Simulation summary

- ScZn2 in P6/mmm, (11-20) surface, 8.6 Å film: DFT (PBEsol) surface energy 1.68 J/m²
- SiBiTe3, 2D sheet: hybrid DFT (HSE06) electron affinity 3.75 eV
- Pd5Zn2Si in Pbam, Cu_Zn, site fraction 1/8: MACE-MPA-0 (machine-learned potential) substitution energy 0.89 eV
- MgAuZn2 in I-4m2, (100) surface, 10.1 Å film: HSEsol+SOC density of states within about 0.2 eV of the Fermi level 0.271 states/eV per atom
- Ga4BP5 in R3m: PET-OMat-S (machine-learned potential) bulk modulus 84 GPa
- ordered In0.625Ga0.375As0.5Sb0.5 in P1, V_Sb^0 (site 4 of 4), 32-site supercell, all Δμ = 0 relative to the elemental phases: hybrid DFT (HSE06) (remark: doubtful: it includes the strain energy of another functional's geometry) formation energy 2.36 eV
- ordered ZnGeP1.5Sb0.5 in C2: hybrid DFT (HSE06) density 4.627 g/cm³, mean distance to the nearest neighbour 2.384 Å, lattice constant a 12.37 Å, lattice constant b 5.619 Å, lattice constant c 5.663 Å, β of the conventional cell 116.5 °
- Tl2CdGeSe4 in I-42m, (001) surface, 10.0 Å film: hybrid DFT (HSE06) electron affinity 5.29 eV
- W2MoVSe8 in Pmm2, v_Se^0 (site 4 of 4), 24-site supercell, all Δμ = 0 relative to the elemental phases: PET-OMat-S (machine-learned potential) (remark: doubtful: it includes the strain energy of another functional's geometry) formation energy 2.39 eV
- LaCoNiAs2 in I-4m2, (100) surface, 8.1 Å film: DFT (PBEsol) density of states within about 0.2 eV of the Fermi level 0.822 states/eV per atom, spin polarisation near the Fermi level -13.43 %, largest spin moment on one atom 0.538 μB
- CaNi4Sb2 in P42/mnm: r2SCAN-L (remark: doubtful: it includes the strain energy of another functional's geometry) formation energy -0.32 eV per atom
- MgTaRu2 in Fm-3m: WC density of states within about 0.2 eV of the Fermi level 0.757 states/eV per atom, mean Fermi velocity 4.071 10⁵ m/s
- Mg3Hf3Zr in P63/m, (0001)-oriented surface, 4.9-Å-thick slab: PET-MAD-S 1.6 (machine-learned potential) surface energy 1.35 J/m²
- ordered Sr1.5Ca0.5GeS4 in C2: DFT (PBEsol) hole mass (harmonic mean over directions) 0.851 m_e, energy of mixing from Ca2GeS4 and Sr2GeS4 in the Fddd structure 2.263 meV/atom
- Ti6Ir7Al16 in Fm-3m, Ni_Al (13-fold site), site fraction 1/16: hybrid DFT (HSE06) density of states within about 0.4 eV of the Fermi level 0.441 states/eV per atom
- NiBi4 in P4/nbm, (101) surface, 9.0 Å film: DFT (PBEsol) work function 4.02 eV
- Cs4AgI3 in Cmmm: r2SCANh calculated widest gap near the Fermi level 2.857 eV, calculated gap between filled and empty levels 2.857 eV
- PuSbTe in P4/nmm, (100)-oriented surface, 10.7-Å-thick slab: DFT (PBEsol) surface energy 0.95 J/m²
- ScHf2TaC4 in P2/m, Sc_Ta^0, 32 atoms/cell: DFT-LDA density of states within about 0.4 eV of the Fermi level 0.225 states/eV per atom
- C14N2H6SeS in P1: rVV10 (remark: doubtful) hole mass (harmonic mean over directions) 0.556 m_e
- Ti2Pt, (100) slab, film thickness ~8 Å: hybrid DFT (HSE06) calculated band gap 0.00 eV
- hafnium pentatelluride (HfTe5) in Cmcm, Sn_Hf, site fraction 1/6: PET-OMAD-S (machine-learned potential) (remark: doubtful: it includes the strain energy of another functional's geometry) substitution energy 3.47 eV
- In7As3Sb4 in Cm, V_In^0 (site 6 of 7), 42 atoms/cell: r2SCAN+D4 (remark: doubtful) net spin moment of the cell 0.333 μB, largest spin moment on one atom 0.054 μB
- strontium orthostannate (Sr2SnO4) in Cmce, (110)-oriented surface, 7.8-Å-thick slab: HISS calculated smallest direct gap 4.830 eV [observed: bulk Sr2SnO4 (Cmce): optical gap = 4.6 eV (roughly, at an unstated temperature, by optical absorption)]